Compound  Symmetry  Case  Theory  Remark  Result  measured
MnMgOS  #8  -  B3LYP  -  total magnetic moment per atom 0.0 μB per atom  -
ZnSnSSe  -  2D sheet  DFT (PBE)  doubtful: it relaxed to a cell whose proportions differ from the given one's by over 8%  conduction band minimum below the vacuum level 4.6 eV  -
FeNi  #12  (100) plane strained biaxially by +1.5%  DFT-LDA  -  total magnetic moment per atom 1.6 μB per atom  unstrained Fe0.5Ni0.5 (alloy, Fm-3m): saturation moment per atom = 1.65 μB (magnetisation)
Zr2FeSe2S2  Cm  +0.5% biaxial strain in the (001) plane  DFT (PBE)  -  distance from iron to the furthest atom in its first coordination sphere 2.478 Å; out-of-plane strain normal to (001) -0.371 %  -
YScGaN3  P3m1  -  SevenNet-l3i5 (machine-learned potential)  -  minimum optical phonon frequency ω_min at the Γ point (imaginary modes negative) 92.27 cm⁻¹  -
Ti3NbSi4  #47  -  DFT (PBEsol)  -  formation energy from the elements -0.6 eV/atom  -
CaZn2  Imma  -  DFT (PBEsol)  -  average DOS within approximately ±0.2 eV of the Fermi level 0.516 states/eV per atom; Tm 961.0 K  melting point = 977 K
SnGe3Se4  #6  shear strain of +3.38% between the [010] and [001] directions  LAK  -  directional harmonic mean hole mass ⟨1/mh*⟩⁻¹ 0.354 m_0  -